First-principles data

NbRuRhAl [No. 99] by r²SCAN -> formation energy -0.7 eV/atom
Ir (iridium) by BLYP -> volume 15 Å³/atom; vs expt.: volume 14.15 Å³/atom (diffraction)
TiAl3 [Cmmm] by LDA -> density of states within about 0.2 eV of the Fermi level 0.521 states/eV per atom, mean Fermi velocity 4.591 10⁵ m/s
GaAs (gallium(III) arsenide), +3% uniaxial strain along [001] by GFN1-xTB (tight binding) -> energy relative to the unstrained cell 3.781 meV/atom, uniaxial stress, positive in tension 1.746 GPa
TiGe3 [No. 139] by PBEsol -> formation energy -0.1 eV/atom
PbFCl-type SrFCl by PBEsol -> elastic constant C33 77.65 GPa, elastic constant C44 28.07 GPa, Poisson's ratio (Hill average) 0.289, longitudinal speed of sound in a polycrystal 4.693 km/s, transverse speed of sound in a polycrystal 2.558 km/s, elastic Debye temperature 317.2 K; vs expt.: C33 76.8 GPa (ultrasonic and Brillouin scattering), C44 28.7 GPa (ultrasonic and Brillouin scattering)
ordered Mg0.5Zn0.5Ag [No. 225] by PBEsol -> volume 16 Å³/atom; vs expt.: volume 16.78 Å³/atom (diffraction)
ordered Sc0.5Al0.5N [No. 160] by PBEsol (remark: doubtful) -> hole mass (harmonic mean over directions) 2.236 m_e
ordered In0.5Al0.5P [No. 156] by GW (G0W0@PBE) -> calculated band gap 2.1 eV; vs expt.: In0.5Al0.5P (zincblende random alloy, F-43m): smallest direct gap 2.6 eV (film, low-temperature optical absorption)
Li2CN2 (lithium carbodiimide) [No. 139], at 6 GPa by PBEsol -> volume 10 Å³/atom; vs expt.: Li2CN2 (I4/mmm) at ambient pressure: volume 11.78 Å³/atom (diffraction)
AlB2-type scandium diboride [No. 191], at 1.5 GPa by PET-MAD-S 1.6 (machine-learned potential) (remark: without LO-TO splitting) -> highest zone-center phonon frequency 716 cm-1
rocksalt lutetium monosulfide by PBEsol+D3(BJ) -> bulk modulus 122 GPa
hexagonal lanthanum(III) oxide [No. 164], -1.2% uniaxial strain along [0001] by LDA (remark: doubtful) -> hole mass (harmonic mean over directions) 1.788 m_e
ordered Mg0.5Cd0.5Te [No. 160] by PBEsol -> bulk modulus 39 GPa
Ti2AlN [No. 194] by PET-OMAD-S (machine-learned potential) -> volume 13 Å³/atom
TiSiC2 [No. 160] by PBE -> calculated band gap 1.3 eV
CaSiF6 (calcium silicofluoride) [No. 225] by r²SCAN -> formation energy -3.8 eV/atom; vs expt.: CaSiF6 (tetragonal): formation enthalpy -2824 kJ/mol, or -3.659 eV/atom (298.15 K)
Rb2NaRhF6 [No. 225] by GW (G0W0@PBE) -> calculated smallest direct gap 5.660 eV
Ta2VN3 [No. 189] by PBEsol -> bulk modulus 327 GPa
rutile osmium(IV) oxide, at 2.5 GPa by PBEsol -> change in volume -0.803 %
spinel dimagnesium silicate, at 5 GPa by revTPSS (remark: doubtful) -> hole mass (harmonic mean over directions) 3.031 m_e
rock-salt YS [Fm-3m] by PBEsol -> density of states within about 0.2 eV of the Fermi level 0.443 states/eV per atom, mean Fermi velocity 8.945 10⁵ m/s, Drude plasma energy (mean over directions) 6.975 eV, resistivity times mean free path, ρλ (mean over directions) 9.696 10⁻¹⁶ Ω m²
BN [P-6m2], -1% biaxial strain in the (0001) plane by rev-vdW-DF2 -> energy relative to the unstrained cell 6.269 meV/atom, mean in-plane stress, positive in tension -11.37 GPa
β-brass (CuZn) [Pm-3m], -1% biaxial strain in the (111) plane by SevenNet-0 (machine-learned potential) (remark: without LO-TO splitting) -> highest zone-center phonon frequency 189 cm-1